First-principles data

| Crystal | Space group | System | Functional | Remark | Result | lab value |
|---|---|---|---|---|---|---|
| trigonal Pt2Au | P-3m1, trigonal | - | WC | - | density of states within about 0.2 eV of the Fermi level 1.213 states/eV per atom; mean Fermi velocity 4.071 10⁵ m/s | - |
| TiAu2 | I4/mmm | +0.8% uniaxial strain along [100] | MACE-MPA-0 (machine-learned potential) | - | energy relative to the unstrained cell 0.296 meV/atom; uniaxial stress, positive in tension 0.677 GPa | - |
| tetragonal GaNbSc2C | P4/mmm, tetragonal | - | PBEsol | - | formation energy -0.55 eV per atom | - |
| BaScSiF | P4/nmm | +0.75% biaxial strain in the (100) plane | r2SCAN | - | lowest optical phonon at the zone centre (negative if imaginary) 59.01 cm⁻¹ | - |
| orthorhombic Pd8ZrHf3 | Immm, orthorhombic | - | PET-MAD-S 1.6 (machine-learned potential) | - | shear modulus (Hill average) 48.37 GPa; Young's modulus (Hill average) 131.2 GPa; highest zone-centre vibration of the computed cell 198.0 cm⁻¹; energy of mixing from HfPd2 and ZrPd2 in the I4/mmm structure 1.116 meV/atom; Poisson's ratio (Hill average) 0.356; longitudinal speed of sound in a polycrystal 4.227 km/s | - |
| hexagonal Zn3Rh2PtZr3 | P-62m, hexagonal | fixed Zr3PtNi2Zn3 cell | r2SCAN | - | density of states within about 0.2 eV of the Fermi level 0.645 states/eV per atom | - |
| SrSbH | R3m | - | HSE06 | - | calculated smallest direct gap 2.153 eV | - |
| orthorhombic NiTiGe | Pnma, orthorhombic | - | LDA | - | formation energy -0.77 eV per atom | - |
| monoclinic Bi2MgS6 | C2/m, monoclinic | - | PBEsol | - | mean distance from the Bi site to its 5 nearest neighbours 2.828 Å | - |
| Ga5P4Sb | I-4m2 | - | PET-OMat-S (machine-learned potential) | without LO-TO splitting | highest zone-center phonon 354 cm⁻¹ | - |
| monoclinic Nb2GaCrO8 | C2/m, monoclinic | - | SevenNet-0 (machine-learned potential) | - | shear modulus (Hill average) 34.62 GPa; Young's modulus (Hill average) 90.93 GPa; highest zone-centre vibration of the computed cell 893.6 cm⁻¹; Poisson's ratio (Hill average) 0.313; longitudinal speed of sound in a polycrystal 5.305 km/s; transverse speed of sound in a polycrystal 2.766 km/s | - |
| tetragonal Rh2FeZr3 | P4/mmm, tetragonal | - | TM | - | formation energy -0.57 eV per atom | - |
| trigonal Zn3Cu2 | P-3m1, trigonal | - | PET-OMAD-S (machine-learned potential) | - | shear modulus (Hill average) 32.68 GPa; Young's modulus (Hill average) 88.51 GPa; elastic constant C11 146.3 GPa; elastic constant C12 91.75 GPa; elastic constant C13 56.30 GPa; elastic constant C33 209.7 GPa | - |
| orthorhombic Ge2Sn2S3Te | Amm2, orthorhombic | - | LDA | doubtful: it includes the strain energy of another functional's geometry | formation energy -0.23 eV per atom | - |
| MnP-type PdSi | Pnma | -3.6% biaxial strain in the (100) plane | PET-OMat-S (machine-learned potential) | - | lowest optical phonon at the zone centre (negative if imaginary) 83.53 cm⁻¹ | - |
| tetragonal gallium phosphide (GaP) | P42/mnm, tetragonal | - | PBEsol | doubtful | static dielectric constant 11.9 | GaP (zincblende, F-43m): static permittivity = 11.1 (300 K) |
| tetragonal AuPt | P4/nmm, tetragonal | superlattice, 2/2 stacking | HSEsol | - | density of states within about 0.4 eV of the Fermi level 0.619 states/eV per atom | - |
| hexagonal BaGe2Sn3 | P6/mmm, hexagonal | - | optB88-vdW | - | density of states within about 0.2 eV of the Fermi level 0.472 states/eV per atom | - |
| paramontroseite vanadium dioxide | - | under biaxial strain of -1.2% in the (010) plane | PBEsol | - | volume 10.2 Å³ per atom | unstrained VO2 (Pnma): volume = 11.21 Å³/atom (diffraction) |
| tetragonal B4P2BiSb | P-4m2, tetragonal | - | HISS | - | calculated band gap 1.09 eV | - |
| orthorhombic Ga3BP3Sb | Amm2, orthorhombic | - | PBEsol | without LO-TO splitting | highest zone-center phonon 619 cm⁻¹ | - |
| Zr3S2Se4 | P-3m1 | +2% biaxial strain in the (0001) plane, other dimensions held | SCAN+rVV10 | - | energy relative to the unstrained cell 8.788 meV/atom; mean in-plane stress, positive in tension 2.826 GPa | - |
| monoclinic ZrMg2O4 | C2/m, monoclinic | - | r2SCAN | - | transverse speed of sound in a polycrystal 4.114 km/s; elastic Debye temperature 584.1 K | - |
| wurtzite boron phosphide | - | +1.6% [11-20] uniaxial strain | PBEsol on HSE06 bands+SOC | doubtful | electron mobility at 300 K (mean over directions) 914.4 cm²/(V s); electron mobility at 300 K (along the stress) 2109 cm²/(V s); electron mobility at 300 K (across the stress, on average) 317.3 cm²/(V s); hole mobility at 300 K (mean over directions) 3801 cm²/(V s); hole mobility at 300 K (along the stress) 2586 cm²/(V s); hole mobility at 300 K (across the stress, on average) 4408 cm²/(V s) | unstrained BP (F-43m): hole mobility = 70 cm²/(V s) (300 K); unstrained BP (zincblende, F-43m): electron mobility = 120 cm²/(V s) (300 K, drift mobility) |